Computed values

Calculations on Mg3PbF8 in Pm-3m with PBEsol+D3 yield a volume per atom of 12 Å^3/atom.

With DFT (PBEsol), we obtain for Ta2Nb4AsP5 in Cm (+2% uniaxial strain along [010]) a volume per atom of 16 Å^3/atom.

Calculations on Ba2TiSnO6 in Amm2 (ε_[001] = +0.8%, uniaxial) with rigid-ion Morse (force field) (remark: doubtful) yield a volume per atom of 13 Å^3/atom.

Calculations on HfNbTi2O8 in Cmm2 with DFT (PBE) yield a volume per atom of 12 Å^3/atom.

With DFT (PBE), we obtain for MgZnO2 in Pmn21 a volume per atom of 12 Å^3/atom.

Calculations on hexagonal-diamond germanium with DFT (PBE) yield a volume per atom of 24 Å^3/atom. As measured, Ge (Fd-3m) has a volume of 22.64 Å³/atom (298 K, diffraction).

Calculations on RbI (rubidium iodide) in P6_3/mmc (P = 1 GPa) with PET-MAD-S 1.6 (machine-learned potential) yield a volume per atom of 47 Å^3/atom. In the lab, RbI (Fm-3m) at ambient pressure shows a volume of 49.21 Å³/atom (diffraction).

Calculations on ordered PbS0.5Se0.5 in P4/mmm (P = 2 GPa) with DFT (r2SCAN) yield a volume per atom of 27 Å^3/atom.

With PBE+D3(BJ), we obtain for GaAlAs2 in P3m1 a volume per atom of 23 Å^3/atom.

With rev-vdW-DF2, we obtain for 3R-MoSe2 in R3m a volume per atom of 21 Å^3/atom.

Calculations on ordered MoS0.5SeTe0.5 in P3m1 with DFT (LDA) yield a volume per atom of 20 Å^3/atom.

Calculations on Y2AgO4 in I4/mmm with MACE-MPA-0 (machine-learned potential) yield a volume per atom of 14 Å^3/atom.